Calculated properties

crystal  symmetry  theory  result  observed
Cr₂ScTl₃Se₆  C2/m  r2SCAN  net magnetization 0.24 T; P(E_F) 69 %  -
Fe₆TiSi₆  P6/mmm  r2SCAN  net magnetization 0.023 T; P(E_F) -25 %  -
C10H15Cl2CrO  P-1  r2SCAN+rVV10  net magnetization 0.041 T  -
K2NaVF6  R-3m  r2SCAN+U  net magnetization 0.16 T  -
tetragonal V₂O₅P  -  r2SCAN+U  net magnetization 0.65 T; P(E_F) 100 %  VP0.5O2.5 (alloy, C2/c): saturation moment per atom 0.0775 μB (2 K, magnetisation)
PuYLi₂F₈  I4̄  r2SCAN  net magnetization 0.39 T  -
EuCaBr₄  P2/m  r2SCAN+rVV10  net magnetization 0.40 T  -
6H-NiRbF₃  -  r2SCAN+U  net magnetization 0.11 T  saturation magnetisation 0.125 T